rVV10 gives a sheet of beta-InSe [P63/mmc] (3 layers) an E_vac − E_CBM of 4.86 eV. When InSe (layered, R3m) is measured, the electron affinity is 4.45 eV (few layers). AM05 predicts that the (111) surface of fluorite-type CoSi2 [Fm-3m] (15.4 Å film) has a calculated electronic band gap of 0.00 eV. DFT-LDA predicts that GeSiO4(100) [Pmn21] (d_slab = 8.3 Å) has a nearest-neighbor distance averaged over all atoms of 1.739 angstrom, a film thickness (nucleus to nucleus) of 7.472 angstrom and a smallest interatomic separation of 1.645 angstrom. r2SCAN meta-GGA predicts that a neutral tantalum monovacancy (next to 4 Ge, 2 Si and 6 Ta) in Ta2SiGe [Pmm2] (32-atom supercell) has an average nearest-neighbor outward relaxation at the defect site of -0.082 angstrom and a maximum atomic displacement in the host lattice of 0.193 angstrom. HSE06@PBE predicts that the (11-20) surface of CdZnO2 [P3m1] (5.2 Å film) has a calculated electronic band gap of 2.47 eV. MACE-MPA-0+D3(BJ) (machine-learned potential) gives SnZnSe2 [R3m] a bulk modulus B of 29 GPa. r2SCAN meta-GGA gives N substituting for O (next to 1 Mg and 3 Zn) in MgZnO2 [P3m1] (8.33% N) a lattice constant a of 3.285 angstrom, a lattice constant c of 5.079 angstrom, an average distance from the dopant site to its 4 nearest neighbors of 1.998 angstrom and a lattice volume change on a per-atom basis of 0.479 %. r²SCAN+rVV10 predicts that HfTiVN3(11-20) [P3m1] (d_slab = 7.7 Å) (remark: doubtful: it includes the strain energy of another functional's geometry) has a surface energy per unit area of 2.94 J m-2. DFT-LDA gives InGaAl2P4 [P1] an atomic volume of 21.0 A^3/atom. HSE06@PBE gives α-Ga4GeO8 [C2/m] a calculated largest Eg near the Fermi energy of 3.767 eV and a calculated energy of the lowest unoccupied state relative to the highest occupied state of 3.767 eV. r²SCAN+rVV10 predicts that the (001) surface of Ni2GeSi [P21] (9.2 Å film) has a WF of 4.70 eV. vdW-DF-cx predicts that the (010) surface of In3GaSb4 [Cm] (4.6 Å film) has a calculated electronic band gap of 1.10 eV. PET-OMat-S (machine-learned potential) predicts that K4Ta2Sb2O11N [Pm] (far pair) has an energy of the pair relative to the two isolated defects of 0.039 eV. DFT (PBEsol) gives a neutral silicon monovacancy (site 3 of 3) in Pb3GeSi3C5 [P3m1] (36-atom supercell, referenced to the pure elements) (remark: doubtful: it includes the strain energy of another functional's geometry) an energy of formation of 1.00 eV. DFT (PBEsol) gives Na3VO4(100) [I-42m] (d_slab = 10.0 Å) a surface energy per unit area of 0.73 J m-2. SCAN predicts that a (100) film of TaTiSi2 (approximately 7 Å thick, indexed in the unit cell of the ordered structure) has a WF of 4.15 eV. PBE0@PBE gives GaP(110) (d_slab = 11.7 Å) an ionization potential of 6.11 eV. In the lab, it shows an ionisation energy of 6.01 eV ((110) face). DFT-LDA gives Au3Cu2BiIn2Sn [P3m1] a density of electronic states g(E) within roughly 0.4 eV on either side of the Fermi level of 0.328 states/eV per atom. HSE06@PBE predicts that the (11-20) surface of PbCdSSe [R3m] (8.3 Å film) has a calculated electronic band gap of 2.10 eV. DFT (PBE) gives a neutral C vacancy (site 1 of 3) in SnSi4C5 [I-4m2] (50-atom cell) a M_tot per cell of 2 μB and a maximum site-projected spin moment of 0.066 μB. DFT (PBE) gives GaAlN2(11-20) [P3m1] (d_slab = 7.9 Å) a calculated electronic band gap of 2.20 eV. DFT (PBEsol) gives Ba2ZnO3(001) [C2/c] (d_slab = 6.2 Å) a surface energy per unit area of 0.79 J m-2. DFT (PBEsol) predicts that the (010) surface of Ta2VC3 [Immm] (8.7 Å film) has a WF of 3.83 eV. PET-MAD-S 1.6 (machine-learned potential) predicts that NbMo2 [P-3m1] (remark: doubtful: the cell is unstable against strain in DFT) has a c11 of 262.6 GPa, a c12 of 153.4 GPa, a c13 of 119.4 GPa, a c33 of 302.3 GPa and a c44 of 8.93 GPa. DFT (PBE) predicts that Pd(111) (d_slab = 9.0 Å) has a density of electronic states g(E) within roughly 0.2 eV on either side of the Fermi level of 2.192 states/eV per atom. r2SCAN meta-GGA predicts that a neutral vanadium monovacancy in A15 V3Si [Pm-3n] (32-atom supercell) has an average nearest-neighbor outward relaxation at the defect site of 0.011 angstrom and a maximum atomic displacement in the host lattice of 0.186 angstrom. HSE06@PBE predicts that Pb5S4Se(100) [C2/m] (d_slab = 6.2 Å) has an E_vac − E_CBM of 3.84 eV. DFT (PBE) gives a tantalum-on-hafnium substitution in Hf2S [P63/mmc] (1 out of 16) an energy of substitution of 1.03 eV. rigid-ion Morse (force field) predicts that Ba2SrTi3O9 [P3m1] (remark: doubtful) has a transverse acoustic velocity vT in polycrystalline form of 3.956 km s⁻¹ and a Debye temperature from elastic constants of 563.5 K. DFT-LDA predicts that the (0001) surface of hcp Au [P63/mmc] (21.9 Å film) (remark: doubtful: the k-mesh, or the interpolation on it, may be too coarse) has a WF of 5.64 eV. In the lab, Au (Fm-3m) shows a work function of 5.28 eV (contact potential difference). MACE-MPA-0 (machine-learned potential) gives MgCd3Pb2O8 [R-3m] a G_VRH of 38.23 GPa, a VRH Young's modulus of 103.2 GPa, a highest Γ-point phonon frequency of the simulation cell of 544.3 1/cm, an energy of mixing ΔE_mix (reference states: Cd2PbO4 and Mg2PbO4, both in space group Fd-3m) of 20.37 meV per atom, a νH of 0.349 and a polycrystalline P-wave velocity of 4.722 km s⁻¹. PET-OMAD-S (machine-learned potential) gives Ge3C(11-20) [P63mc] (d_slab = 9.1 Å) a surface energy per unit area of 0.64 J m-2.